## Zn₆S₂SeTe₃ (#8), neutral Oᵢ, 36-atom supercell, referenced to the pure elements
r2SCAN+D4 results
ΔEf: -0.43 eV

## OsCl4 (Cmmm), neutral Cl vacancy (1-fold site), 30-atom cell
r2SCAN+D3(BJ) results
calculated largest energy gap near the Fermi level: 0.287 eV
calculated HOMO-LUMO gap: 0.253 eV

## Ti₂GaN (#160), (112̄0) face, 5.9-Å-thick slab
PBEsol results
surface energy γ: 2.33 J/m²

## Ca₃LaNi₈ (#160), neutral Vac_{Ca} (next to 4 Ca and 12 Ni), periodic cell with 36 atoms
r2SCAN results
avg. 1NN radial relaxation around the defect (+ outward, − inward): -0.050 Å
maximum host-atom displacement: 0.611 Å

## Co₄Cu (#87)
SevenNet-l3i5 (machine-learned potential) results
lowest optical phonon frequency at Γ (imaginary shown as negative): 156.3 1/cm

## Ba2ScBiO6 (R-3), neutral Li interstitial, 30-atom cell, from the pure elements
r2SCAN results
remark: doubtful: it includes the strain energy of another functional's geometry
ΔEf: 0.26 eV

## Sr₂SbBr (#166), (112̄0) face, 7.1-Å-thick slab
HSE06 results
surface energy γ: 0.60 J/m²

## ScIn₂AlN₄ (#6)
rSCAN results
average volume per atom: 13.8 Å³ per atom

## YZn₆Ga₂ (#123), La_{Y}, 1/4 substitution
r2SCAN+SOC results
remark: doubtful: it includes the strain energy of another functional's geometry
substitutional energy: -0.27 eV

## NbSn₂S₆ (#162), nanosheet, 1-layer-thick film
PET-OMAD-S (machine-learned potential) results
remark: doubtful: it includes the strain energy of another functional's geometry
ΔHf: -0.60 eV per atom

## Rb₃O₄F (#139), (1 0 0) face, 4.0-Å-thick slab
PBEsol results
surface energy γ: 0.26 J/m²

## Mg₆LaCu₂ (#123), neutral Mg_{La}, periodic cell with 72 atoms
r2SCAN results
avg. 1NN radial relaxation around the defect (+ outward, − inward): -0.033 Å
maximum host-atom displacement: 0.058 Å

## ZnInAsTe (R3m), Bi substituting for Te, 1 in 7
HSEsol results
remark: doubtful
net μ_spin per cell: 1.001 μ_B

## TiNi₂ZnAl₄ (#139)
optB88-vdW results
electronic DOS in a window of about ±0.4 eV centered on the Fermi energy: 0.426 states/eV per atom

## CsCl-type PdCu
HSE06 results
calculated band gap: 0.00 eV
experimental value: band gap = 0 eV (metallic, no gap)

## AgBr₃ (#166), (112̄0) face, 4.2-Å-thick slab
HSE06 results
E_vac − E_CBM: 4.76 eV